Calculated properties

Task: estimate the HSE06+D3(BJ) result for Fe substituting for Se (site 2 of 2) in γ-GaSe (space group R3m) (1 in 14) (remark: doubtful).
Answer: calculated widest DOS gap near the Fermi level EF 0.419 eV
Measurements on undoped GaSe (R3m) find a band gap of 2.0 eV.